Computed values

MEAM (force field) gives L10 iron platinum (P4/mmm) (at 10 GPa) a cell volume per atom of 12.8 Å³/atom. As measured, FePt (P4/mmm) at ambient pressure has a volume of 13.80 Å³/atom (diffraction).
PBE+D3 gives stannite-type CZTSe a cell volume per atom of 23.4 Å³/atom. As measured, Cu2ZnSnSe4 (I-42m) has a volume of 22.93 Å³/atom (diffraction).
revPBE gives InPd₃ (Pm-3m) a cell volume per atom of 16.9 Å³/atom.
LDA predicts that AlB₂P₃ (Fmm2) has a cell volume per atom of 18.2 Å³/atom.
PBEsol gives Al₂AuInP₄ (Pmm2) (-1.6% uniaxial strain along [010]) a cell volume per atom of 21.5 Å³/atom.
PBEsol predicts that ordered GeTe₀.₂₅S₀.₇₅Se (P3m1) has a cell volume per atom of 22.2 Å³/atom.
PBE+D3(BJ) predicts that rhombohedral tungsten disulfide (at 4.5 GPa) has a cell volume per atom of 16.3 Å³/atom. In experiments on WS2 (R3m) at ambient pressure, the volume is 17.74 Å³/atom (diffraction).
PBEsol gives InGa2N2Sb (Imm2) (-1% biaxial strain in the (001) plane) a cell volume per atom of 16.8 Å³/atom.
PBEsol predicts that rutile rhodium dioxide has a cell volume per atom of 10.3 Å³/atom.
LDA gives GeSiN₂O (P2₁) (+2.4% biaxial strain in the (001) plane) a cell volume per atom of 13.1 Å³/atom.
PBE gives Bi₂HfMg (R-3m) a cell volume per atom of 28.0 Å³/atom.
PBE gives TaTiSi₂ (Pm) a cell volume per atom of 15.3 Å³/atom.
PBE predicts that Sn₄Ge₂HfSiO₁₆ (Fmmm) has a cell volume per atom of 11.3 Å³/atom.
SevenNet-l3i5 (machine-learned potential) gives Cu3Au-type Ni₃Mn a cell volume per atom of 11.3 Å³/atom. Experiment gives it a volume of 11.60 Å³/atom (diffraction).
PBEsol predicts that ordered Sn₀.₁₂₅Si₀.₈₇₅ (P-4m2) has a cell volume per atom of 21.6 Å³/atom.
PBEsol predicts that Ge5Si3 (R3m) has a cell volume per atom of 21.6 Å³/atom.
MACE-MPA-0 (machine-learned potential) predicts that NbTaHfC₃ (P3m1) has a cell volume per atom of 11.6 Å³/atom.
LDA predicts that ordered Hg₂SnS₂.₅Te₀.₅ (P3m1) (at 1 GPa) has a cell volume per atom of 21.5 Å³/atom.
PET-OMat-S (machine-learned potential) predicts that Ni₃PtSi₄ (R3) (-3% biaxial strain in the (0001) plane) has a cell volume per atom of 12.1 Å³/atom.
GFN1-xTB (tight binding) predicts that Ga6P5As (P-4m2) has a cell volume per atom of 22.7 Å³/atom.
PBE+U predicts that OsCoO₄ (C2/m) has a cell volume per atom of 10.8 Å³/atom.
vdW-DF-cx predicts that PtSTe (P3m1) (at 1.5 GPa) has a cell volume per atom of 20.3 Å³/atom.
PBE gives Sc₂YN₃ (P-3m1) (at 3 GPa) a cell volume per atom of 12.3 Å³/atom.
PBEsol predicts that pyrite-type osmium ditelluride has a cell volume per atom of 21.8 Å³/atom. Experimentally, it has a volume of 21.81 Å³/atom (diffraction).